{"formula": "wurtzite GaP", "sg": "P63mc, hexagonal", "xc": "GLLB-SC", "calculated smallest direct gap [eV]": 2.272, "measured": "GaP (P63mc): band gap = 2.19 eV (nanostructure, film, 10 K, photoluminescence excitation)"}
{"formula": "Na4SnO4", "sg": "P-1, triclinic", "case": "uniaxially strained by -4.5% along [001]", "xc": "HSE06@PBE", "calculated smallest direct gap [eV]": 3.774}